Simulation summary

ordered In$_{0.5}$Al$_{1.5}$O$_{3}$ (Cm), under biaxial strain of -1% in the (001) plane
functional: DFT (PBE)
calculated band gap: 3.11 eV

Al$_{2}$GaIn$_{4}$P$_{7}$ (R3m)
functional: PBE+D2
calculated band gap: 0.73 eV

Al$_{2}$BP$_{3}$ (P3m1)
functional: HSE06@PBE
calculated band gap: 1.73 eV

SrCaTi2O6 (I-42m), +1.6% biaxial strain in the (001) plane, other dimensions held
functional: DFT (PBEsol)
calculated band gap: 2.08 eV

SnCdO$_{2}$ (P4mm), pressure: 1 GPa
functional: PBEsol+D3
calculated band gap: 0.27 eV

In$_{2}$PI (P$\bar{6}$m2), pressure: 2 GPa
functional: HSE06 hybrid DFT
calculated band gap: 0.64 eV

AuAlZr2O6 (Pmm2), at 5 GPa
functional: HSE06@PBE
calculated band gap: 1.95 eV

Mo$_{2}$WTaSe$_{8}$ (P$\bar{6}$m2), under biaxial strain of -0.5% in the (11$\bar{2}$0) plane
functional: PBE+D3(BJ)
calculated band gap: 0.00 eV

zinc-blende GaP (F$\bar{4}$3m)
functional: DFT (PBE)
calculated band gap: 1.61 eV
lab value: band gap = 2.25 eV (zincblende, indirect)

IrRhO$_{4}$ (Cmmm), +2.25% [100]/[001] shear strain
functional: LAK
calculated band gap: 0.00 eV

CuPt-ordered In$_{0.5}$Ga$_{0.5}$P (R3m)
functional: HSE06@PBE
calculated band gap: 1.21 eV
lab value: band gap = 1.85 eV (CuPt-ordered, 298 K, ordered alloy, smallest gap observed)

ScCl$_{3}$ (R$\bar{3}$), under biaxial strain of +4.5% in the (0001) plane
functional: GW (G₀W₀@PBE)
calculated band gap: 6.54 eV

ordered Hf$_{0.5}$Zr$_{0.5}$NBr, 2D slab
functional: HSE06@PBE
calculated band gap: 3.02 eV

Ga$_{2}$AlInN$_{3}$P (Pm), under biaxial strain of -2% in the (001) plane
functional: HSEsol
calculated band gap: 0.49 eV

KRbS$_{3}$ (Cmc2$_{1}$)
functional: DFT-LDA
calculated band gap: 1.17 eV

ordered Ta$_{0.5}$Nb$_{0.5}$Al$_{3}$ (C2/m), under biaxial strain of +3.6% in the (001) plane
functional: DFT-LDA
calculated band gap: 0.00 eV

diaspore (HAlO$_{2}$)
functional: PBE+D3(BJ)
calculated band gap: 5.87 eV

HfPtSe4 (P2/m)
functional: HSE06 hybrid DFT
calculated band gap: 0.52 eV

AgCuO (Cmme), +2% uniaxial strain along [001]
functional: HSE06 hybrid DFT
remark: doubtful: the step to a band edge, which was taken from another method's bands, may not hold here
calculated band gap: 1.55 eV

hcp Sc, under biaxial strain of +2.25% in the (10$\bar{1}$0) plane
functional: WC
calculated band gap: 0.00 eV
lab value: unstrained Sc (P63/mmc): band gap = 0 eV (a metal, no gap)

zinc-blende ZnS (F$\bar{4}$3m), +1.5% uniaxial deformation along [111]
functional: GW (G₀W₀@PBE)
calculated band gap: 3.25 eV
lab value: unstrained ZnS (zinc blende, F-43m): band gap = 3.68 eV (direct, bulk)

Cd$_{6}$S$_{3}$Se$_{2}$Te (P31m), -1.5% uniaxial deformation along [1$\bar{1}$00]
functional: PBE0@PBE
calculated band gap: 1.96 eV

SnGeSiN$_{4}$ (P2$_{1}$/m), under biaxial strain of -2% in the (001) plane
functional: DFT-LDA
calculated band gap: 1.93 eV

ordered AlP$_{0.6}$As$_{0.4}$ (R3m)
functional: PBE+D3(BJ)
calculated band gap: 1.41 eV